DFT results

[r2SCAN+D3(BJ)-ATM] delta-AuSn [P63/mmc]: volume = 22.7 Å³/atom; vs experiment: volume 22.35 Å³/atom (diffraction)
[DFT-r2SCAN] orthorhombic ordered Hf0.5Ti0.5Cr2 [Pmma, No. 51], (2,2) superlattice: mean distance from Hf to its 16 nearest neighbours = 2.922 Å
[DFT-HSE06] YLuCr2O8 [Pmma], 2 + 2 superlattice: largest spin moment on one atom = 1.005 μB
[DFT-HSE06] tetragonal Pd4YCaSi2P2 [P4mm, No. 99], (1,1) superlattice (remark: doubtful: it includes the strain energy of another functional's geometry): energy of formation = -1.05 eV/atom
[N12] tetragonal MgAlY6C2 (magnesium aluminum yttrium carbide) [P4/mmm, No. 123], (1,1) superlattice: density of states within about 0.4 eV of the Fermi level = 0.750 states/eV per atom
[DFT-r2SCAN] rhombohedral intermetallic W4Cr [R-3m, No. 166]: energy of formation = 0.12 eV/atom
[DFT-PBEsol] Ta4MoWFe2 [P4/mmm], 2 + 2 superlattice: density = 15.20 g/cm³, mean distance to the nearest neighbour = 2.689 Å, lattice constant a = 3.138 Å, lattice constant c = 24.75 Å, mean distance from Mo to its 8 nearest neighbours = 2.727 Å, mean distance from W to its 8 nearest neighbours = 2.741 Å
[N12-SX] CdI2-type tin diselenide: computed band gap = 1.05 eV; vs experiment: band gap 1.0 eV (n-type)